DFT results

Au2 Ca1 S4 Si1 (I222, orthorhombic) by DFT (PBEsol) (remark: doubtful: it relaxed to a cell whose proportions differ from the given one's by over 8%) -> conduction-band effective mass 0.27 mₑ
CrAs2 (C2/m) by PET-OMat-S (machine-learned potential) -> cell volume per atom 15 Å^3/atom
ordered Sn0.5Ge1.5C3 (I-4m2, tetragonal) by DFT (PBEsol) -> ΔEf 0.9 eV/atom
C7H3ClN2O2 (P-1), +0.75% biaxial strain in the (001) plane by HSE06+D3 -> calculated band gap Eg 3.9 eV
BeCu2PbTe4 (P1) by hybrid DFT (HSE06) (remark: doubtful: it includes the strain energy of another functional's geometry) -> total energy with respect to the I-4-ordered phase 11.64 meV atom⁻¹
Ba3 N1 (Cmme, orthorhombic) by SCAN+rVV10 -> calculated band gap Eg 0.0 eV; vs measured: Ba3 N1 (P63/mcm): band gap 0 eV (metallic, no gap)
Ag2 Au4 Y1 (I4/mmm, tetragonal), (001) biaxial strain, ε = -2% by DFT (r2SCAN) -> electronic DOS in a window of about ±0.2 eV centered on the Fermi energy 0.451 states/eV per atom, elastic strain energy 8.422 meV atom⁻¹, direction-averaged in-plane stress σip (positive for tension) -3.821 GPa
TiV2CN2 (I4/mmm) by DFT (r2SCAN) -> electronic DOS in a window of about ±0.4 eV centered on the Fermi energy 0.628 states/eV per atom
Al3 Co3 Cu1 Ir1 (P4mm, tetragonal) by MACE-MPA-0 (machine-learned potential) -> Hill-averaged shear modulus GH 70.11 GPa, Hill Young's modulus EH 187.0 GPa, C11 218.3 GPa, C12 185.2 GPa, C13 144.1 GPa, C33 306.3 GPa
Sn4C2TeSe (P-6m2) by SevenNet-l3i5 (machine-learned potential) (remark: doubtful: it relaxed to a cell whose proportions differ from the given one's by over 8%) -> C44 8.14 GPa, ν (Hill average) 0.382, aggregate compressional wave velocity VP 3.095 km s⁻¹, polycrystalline shear wave velocity 1.355 km s⁻¹, Debye temperature from elastic wave velocities 164.6 K
strontium dioxide (I4/mmm, tetragonal) by DFT (r2SCAN) -> cell volume per atom 14 Å^3/atom; vs measured: volume 13.76 Å³/atom (diffraction)
PtTaNbTe6 (Cm), +3% biaxial strain in the (001) plane, other dimensions held by hybrid DFT (HSE06) -> electronic DOS in a window of about ±0.2 eV centered on the Fermi energy 0.182 states/eV per atom
Al1 As2 Ga3 P1 Sb1 (P1, triclinic) by hybrid DFT (HSE06) -> ΔEf -0.4 eV/atom
Cd4 Mg1 Te8 Zn3 (P3m1, trigonal) by DFT (LDA) -> directionally averaged hole effective mass (harmonic mean) 0.203 mₑ
P1 Sb2 Te4 (R-3m, rhombohedral) by DFT (LDA) -> C33 67.50 GPa, C44 27.35 GPa, ν (Hill average) 0.378, aggregate compressional wave velocity VP 3.292 km s⁻¹, polycrystalline shear wave velocity 1.459 km s⁻¹, Debye temperature from elastic wave velocities 160.6 K
Nb2 S1 Se1 Te2 (P3m1, trigonal), P3m1 chemical order, 0% hetero-pairs by hybrid DFT (HSE06) -> electronic DOS in a window of about ±0.4 eV centered on the Fermi energy 0.647 states/eV per atom
Cu2GeSSe2 (Cmc21), +1.12% shear strain between [100] and [010] by hybrid DFT (HSE06) -> calculated Eg (direct) 1.150 eV, elastic strain energy 0.246 meV atom⁻¹, τ_shear 0.328 GPa
rock-salt NbC (Fm-3m) by PET-OMat-S (machine-learned potential) (remark: without LO-TO splitting) -> maximum zone-center phonon frequency (no LO-TO splitting) 476 cm⁻¹; vs measured: zone-centre TO phonon 17 THz (zone-centre optical mode, TO and LO not distinguished)
ordered In0.5Ga0.5P (P3m1, trigonal), (0001) biaxial strain, ε = -4.5% by DFT (r2SCAN) -> perpendicular strain ε⊥ along the (0001) normal 2.095 %
La3 Lu1 O9 Y2 (P3m1, trigonal), (10-10) biaxial strain, ε = -1.5% by CHGNet 0.3.0 (machine-learned potential) -> cell volume per atom 15 Å^3/atom
gamma-TeO2 (P212121), -1% uniaxial strain along [001] by hybrid DFT (HSE06) -> optical absorption threshold at 10 per micron 4.676 eV, reflectance (589 nm) 11.78 %, index of refraction at 589 nm 2.045, imaginary refractive index (589 nm) 0.000, index of refraction at 193 nm 2.152, imaginary refractive index (193 nm) 0.966; vs measured: unstrained TeO2 (phase not stated): refractive index 2.35 (visible)
N2 Pb1 Si1 Sn4 (P2/m, monoclinic) by DFT (PBEsol) -> K0 70 GPa
Lu4SiSe3 (I4/mmm) by DFT (LDA) -> electronic DOS in a window of about ±0.2 eV centered on the Fermi energy 0.313 states/eV per atom
Ag2 Hg1 S3 Si1 Te1 (Cm, monoclinic), (010) biaxial strain, ε = -2% by DFT (PBEsol) -> cell volume per atom 23 Å^3/atom